BEEF-vdW gives D03 Fe₃Ga (space group Fm3̄m) a volume of 12.3 Å^3/atom. As measured, Fe3Ga (Pm-3m) has a volume of 12.67 Å³/atom (diffraction).
GGA-PBEsol predicts that CaC2-type lutetium dicarbide has an a of 3.511 angstrom and a unit cell dimension c of 5.993 angstrom. As measured, it has a = 3.563, c = 5.964 Å (CaC2 type, 297 K, neutron diffraction).
r2SCAN+D3 predicts that SrMgSnSe₄ (space group Fdd2) has a volume of 28.6 Å^3/atom. Experimentally, it has a volume of 28.47 Å³/atom (293 K, diffraction).
BLYP predicts that scheelite-type europium(II) tungstate has an enthalpy of formation of -2.83 eV atom⁻¹.
MS2 gives CeWO₄Cl (space group Pc) a spin moment of cerium of 0.94 μB.
BLYP gives Ni₂Mo₃O₈ (space group P6₃mc) an enthalpy of formation of -1.66 eV atom⁻¹.
r2SCAN+rVV10 gives Ba₅In₄Te₄S₇ (space group Imm2) a calculated band gap E_g of 1.66 eV. As measured, it has a band gap of 2.13 eV (optical absorption edge).
HSE06 with spin-orbit coupling gives CdCl2 (space group R-3m) (on the r2SCAN+rVV10 structure) a calculated E_g (direct) of 5.10 eV. In the lab, CdCl2 (R-3m) shows a band gap of 6.4 eV (single crystal, near-normal-incidence reflectance).
revPBE predicts that 413 MAX phase AlTi₄N₃ has an a of 3.007 angstrom and a unit cell dimension c of 23.588 angstrom. Experiment gives AlTi4N3 (P63/mmc) a = 2.988 Å (hexagonal).
r2SCANh predicts that Ti3SiC2 (space group P63/mmc) has an a of 3.057 angstrom and a unit cell dimension c of 17.637 angstrom. Measurements on Ti3SiC2 (P63/mmc) find a = 3.067, c = 17.672 Å (312 MAX phase, hexagonal, 300 K, powder XRD).
AM05 predicts that zircon-type scandium orthophosphate (space group I4₁/amd) has an a of 6.607 angstrom and a unit cell dimension c of 5.775 angstrom. Measurements on it find a = 6.573, c = 5.792 Å (powder X-ray diffraction).
HSE gives rock-salt AgF (space group Fm-3m) a calculated band gap E_g of 1.49 eV. Experimentally, it has a band gap of 2.8 eV (rocksalt, indirect).
PBE0 predicts that ZrCl3 (space group P63/mcm) (remark: in its own antiferromagnetic order) has a magnetization M of 0.00 μB/atom.
SCAN predicts that Tl₂Cd₂(SO₄)₃ (dithallium dicadmium sulfate) (space group P2₁3) has a modulus of elasticity in shear (isotropic) of 20.4 GPa, a Young's modulus (isotropic average) of 52.5 GPa, a Poisson coefficient ν in the isotropic approximation of 0.289, an elastic stiffness constant C11 of 76.4 GPa, an elastic stiffness constant C12 of 24.0 GPa and an elastic stiffness constant C13 of 24.0 GPa. Measurements on Tl2Cd2(SO4)3 (P213) find a C11 of 78 GPa (I (cubic), single crystal, Brillouin scattering) and a C12 of 30.6 GPa (I (cubic), single crystal, Brillouin scattering).
BLYP predicts that alpha-lanthanum(III) sulfide has a longitudinal sound speed of 4.51 km s⁻¹, a transverse sound velocity of 2.34 km s⁻¹ and a characteristic Debye temperature Θ of 259 K. Measurements on it find a Debye temperature of 317 K (α).
r2SCANh gives inverse spinel NiFe2O4 (space group Imma) (remark: in the model cell's axes, which needn't be the real crystal's) an elastic stiffness constant C11 of 330 GPa, an elastic stiffness constant C12 of 134 GPa, an elastic stiffness constant C13 of 156 GPa, an elastic stiffness constant C33 of 283 GPa, an elastic stiffness constant C44 of 87.0 GPa and an elastic stiffness constant C66 of 63.6 GPa.
PBE+D3 gives Zn₂In₂S₅ (space group R3m) a calculated band gap E_g of 0.17 eV. In the lab, it shows a band gap of 2.65 eV (IIIa, 77 K, direct, E perpendicular to c, reflection).
rVV10 predicts that BaAg₂SnS₄ (space group I222) has an a of 6.933 angstrom, a lattice parameter b of 7.267 angstrom and a unit cell dimension c of 8.180 angstrom. As measured, it has a = 6.885, b = 7.122, c = 8.136 Å (single crystal, single-crystal X-ray diffraction, on the paper's own axes).
B3LYP gives La3Te4 (space group I-43d) a calculated band gap E_g of 0.00 eV.
r2SCAN+D3 predicts that Ba2CoWO6 (space group Fm-3m) has an a of 8.078 angstrom. In the lab, it shows a = 8.108 Å (diffraction).
HSE06+D3 predicts that chalcopyrite zinc tin diarsenide has a calculated band gap E_g of 0.91 eV. Experiment gives it a band gap of 0.73 eV.
LDA predicts that elemental silicon-I has a modulus of elasticity in shear (isotropic) of 63.1 GPa, a Young's modulus (isotropic average) of 155 GPa, a Poisson coefficient ν in the isotropic approximation of 0.232, an elastic stiffness constant C11 of 161 GPa, an elastic stiffness constant C12 of 64.3 GPa and an elastic stiffness constant C13 of 64.3 GPa. In experiments on it, the shear modulus is 66.2 GPa, the Young's modulus is 165 GPa (bulk), the Poisson's ratio is 0.27 (single crystal, in (100) plane), the C11 is 166 GPa (diamond, ultrasonic wave propagation), the C12 is 63.9 GPa (diamond cubic, single crystal, 300 K, picosecond acoustics phonon imaging) and the C13 is 63.9 GPa (single crystal, literature standard; sample axes, axes 1 and 2 not cube axes).
optB86b-vdW gives monoclinic Berthollet's salt a calculated E_g (direct) of 5.34 eV. Experiment gives it a band gap of 8.0 eV (reflection and photoemission yield spectra).
OFR2 gives monoclinic germanium monophosphide an a of 15.587 angstrom, a lattice parameter b of 3.625 angstrom, a unit cell dimension c of 9.320 angstrom and a β of 103.33 degrees. As measured, it has a = 15.195, b = 3.634, c = 9.194 Å (single crystal, single-crystal X-ray diffraction, on the paper's own axes).